normal spinel MgAl$_2$O$_4$ by rev-vdW-DF2 → longitudinal speed of sound 9.54 km/s, transverse speed of sound 5.32 km/s, Debye temperature 817 K; vs measured: longitudinal speed of sound 9.956 km/s (spinel, single crystal, 298 K, natural ordered spinel, isotropic average from single-crystal elastic constants, resonant ultrasound), transverse speed of sound 5.65 km/s (spinel), Debye temperature 862 K (300 K, from elastic constants)
C14 ScMn$_2$ by GGA-PBE → spin moment of Mn 1.64 μB
L12 Mn3Ir [Pm-3m] by BEEF-vdW → volume 12.9 Å³/atom
alpha-Li$_2$IrO$_3$ [C2/m] by HSEsol → spin moment of Ir 0.57 μB; vs measured: ordered moment 0.4 μB (for Ir, 5.9 K, neutron powder diffraction)
BaLa2In2S7 [Pbam], on the r2SCAN structure by HSE → calculated least direct gap 2.24 eV
clinopyroxene LiCrGe$_2$O$_6$ [P2$_1$/c] by optB86b-vdW → formation energy -1.94 eV/atom
chalcopyrite ZnSiAs$_2$ by DFT-LDA → volume 20.7 Å³/atom
rock-salt MgS by OFR2 → lattice constant a 5.162 Å; vs measured: a = 5.2 Å (298 K, X-ray powder diffraction)
AlB2-type YB2 [P6/mmm] by r²SCAN+D3 → formation energy -0.66 eV/atom
Ti$_4$Ni$_2$O [Fd$\bar{3}$m] by revTPSS → volume 12.6 Å³/atom; vs measured: volume 12.98 Å³/atom (diffraction)
perovskite KNiF3 [Pm-3m] by r²SCAN+rVV10 → spin moment of Ni 1.68 μB; vs measured: ordered moment 2.2 μB (cubic, for Ni, 4.2 K)
rock-salt YbTe by RPBE → lattice constant a 6.414 Å; vs measured: a = 6.359 Å
LaSbS$_2$Br$_2$ [P2$_1$/c] by SCAN → calculated least direct gap 2.48 eV
low-temperature argyrodite Ag$_8$SnSe$_6$, based on the r2SCAN crystal structure by HSE (remark: it relaxed far from the starting structure) → calculated band gap 0.82 eV; vs measured: optical gap 0.83 eV (β', 295 K, absorption edge)
rock-salt SnTe [Fm-3m] by HSE06+D3 (remark: negative for an imaginary frequency, though too near zero to be told from a real one; without LO-TO splitting) → highest zone-center phonon frequency -15 cm-1; vs measured: zone-centre TO phonon 3.2 meV (rock salt, 4 K)
hcp Tc [P63/mmc] by revPBE → isotropic shear modulus 130 GPa, isotropic Young's modulus 339 GPa, isotropic Poisson's ratio 0.305, elastic constant C11 470 GPa, elastic constant C12 222 GPa, elastic constant C13 173 GPa; vs measured: shear modulus 123 GPa (hcp, polycrystal, 298 K), Young's modulus 322 GPa (hcp), Poisson's ratio 0.31 (hcp)
Rb2ZrF6 [P-3m1] by rVV10 → volume 17.2 Å³/atom; vs measured: volume 17.60 Å³/atom (diffraction)
δ-AuSn by BEEF-vdW → formation energy -0.14 eV/atom; vs measured: formation enthalpy -30.5 kJ/mol (hexagonal, 298 K)
cubic elpasolite Cs$_2$KMnF$_6$ by PBE0 → isotropic shear modulus 16.9 GPa, isotropic Young's modulus 43.4 GPa, isotropic Poisson's ratio 0.286
monoclinic Cu$_2$GeS$_3$ by optB86b-vdW → lattice constant a 6.445 Å, lattice constant b 11.248 Å, lattice constant c 6.481 Å, cell angle β 109.06 degrees; vs measured: a = 6.439, b = 11.316, c = 6.416 Å (powder XRD, on the paper's own axes)
chalcopyrite CuGaSe$_2$ by revPBE+D3 → bulk modulus 71 GPa; vs measured: bulk modulus 71 GPa (chalcopyrite)
PbB$_4$O$_7$ [Pmn2$_1$] by PET-OMat (a learned potential that was trained on PBE), at its own relaxed structure and not DFT's → volume 8.8 Å³/atom; vs measured: volume 8.58 Å³/atom (293 K, diffraction)
K2ZnSn2Se6 [P4/ncc], on the r2SCAN+rVV10 structure by GLLB-SC → calculated band gap 2.84 eV; vs measured: K2ZnSn2Se6 (tetragonal): band gap 1.71 eV
MgBr$_2$ [P$\bar{3}$m1], geometry optimized at the r²SCAN+rVV10 level by AFQMC → cohesive energy 3.23 eV per atom; vs measured: cohesive energy 222.9 kcal/mol
PdGa [P2$_1$3] by revTPSS → formation energy -0.73 eV/atom; vs measured: formation enthalpy -143 kJ/mol, or -0.742 eV per atom (give or take 0.024, by high-temperature direct synthesis calorimetry)
reedmergnerite (NaSi$_3$BO$_8$) by PET-MAD, Reuss's bound at 300 K, on a structure that the potential relaxed and DFT didn't → bulk modulus 64 GPa; vs measured: bulk modulus 69 GPa (reedmergnerite, single crystal, high-pressure X-ray diffraction)
half-Heusler LuPtBi by vdW-DF3-opt2 → longitudinal speed of sound 3.41 km/s, transverse speed of sound 1.77 km/s, Debye temperature 204 K; vs measured: Debye temperature 190 K (cubic half-Heusler, calorimetric, specific heat)
spinel ZnFe$_2$O$_4$ by r²SCAN+rVV10 (remark: the highest polar mode's) → TO phonon at Γ 517 cm⁻¹
monazite EuPO$_4$ by r²SCAN+D3 → calculated band gap 0.39 eV
MnP-type PdGe by revPBE → formation energy -0.43 eV/atom
CaC2-type LuC2 [I4/mmm] by r²SCAN0 → volume 12.8 Å³/atom
Gd$_3$Ga$_5$O$_{12}$ garnet by rVV10 → elastic constant C33 251 GPa, elastic constant C44 78.4 GPa, elastic constant C66 78.4 GPa; vs measured: C44 90.3 GPa (garnet, single crystal, 293 K)